Simulation summary

crystal, system, lab value, functional, stiffness matrix element C44 [GPa], largest single-site spin moment (m_max) [μB], transverse sound velocity v_t of the polycrystalline aggregate [km s⁻¹], θ_D from elastic constants [K]
B2 CoAl, on the lattice of CoFe, "unstrained CoAl (Pm-3m): Debye temperature 630 K (calorimetric, adiabatic low-temperature calorimetry)", PBEsol, 163.8, 0.000, 4.551, 676.5